Cu2MnSiS3Se (Cm), under an applied pressure of 2.5 GPa by PET-OMat-S (machine-learned potential) => volume 18.7 Å³ per atom
PdSe2 (Pa-3), at 4 GPa by AM05 => volume 18.7 Å³ per atom [experimental value: PdSe2 (Pbca) at ambient pressure: volume = 21.20 Å³/atom (diffraction)]
CaLuCuS3 (Cmcm) by BEEF-vdW => volume 20.5 Å³ per atom
SrPtZn4 (P-6m2) by TM => volume 17.9 Å³ per atom
W3AgO8 (C2/m) by AM05 => volume 24.9 Å³ per atom
AmCl2 (P21/c) by PBEsol (remark: doubtful) => volume 26.4 Å³ per atom
RbAgC2 (P4_2/mmc) by LDA => volume 24.2 Å³ per atom
Ca3TiN3 (Cmcm) by PET-OMat-S (machine-learned potential) => volume 16.8 Å³ per atom
Cs2NaScCl6 (P4/mmm), P4/mmm order with 33% unlike pairs by PBEsol => volume 28.8 Å³ per atom
TiMoCu4Ag2 (P-4m2) by r²SCAN => volume 14.7 Å³ per atom
ilmenite-type ZnTiO3 (R-3), +0.5% uniaxial strain along [0001] by PBEsol => volume 10.3 Å³ per atom
TiCoGe (P-62m), under an applied pressure of 2.5 GPa by PET-OMat-S (machine-learned potential) => volume 13.6 Å³ per atom
tetragonal LaPt2Ge2 by PET-OMat-S (machine-learned potential) => volume 19.8 Å³ per atom
CoRu (R-3m), under an applied pressure of 9 GPa by r2SCAN-L => volume 11.8 Å³ per atom
La5SeP4 (R-3m) by r²SCAN => volume 28.1 Å³ per atom
Ca2Ir4GaSi3 (P-4m2) by PBEsol => volume 16.8 Å³ per atom
ordered Ru3Al2Si0.5Ge0.5 (C2/m), +1% [100] uniaxial strain by SevenNet-0 (machine-learned potential) => volume 13.4 Å³ per atom
Co2Al3 (P-3m1), -1% biaxial strain in the (11-20) plane by MACE-MPA-0 (machine-learned potential) => volume 13.5 Å³ per atom
Li3NbS2Se2 (Cmm2) by r²SCAN => volume 29.1 Å³ per atom
In2AsPS6 (Pmmm) by r²SCAN => volume 25.5 Å³ per atom
Li2HCl (R-3m), +2% (0001) biaxial strain by vdW-DF-cx => volume 13.7 Å³ per atom
Ru4Zn3Sn (I4/mmm) by PBEsol => volume 14.0 Å³ per atom
LaPd6Bi (P4/mmm) by OFR2 => volume 17.5 Å³ per atom
δ-tantalum nitride (Fm-3m) by AM05+SOC => volume 10.5 Å³ per atom [experimental value: TaN (P6/mmm): volume = 11.31 Å³/atom (diffraction)]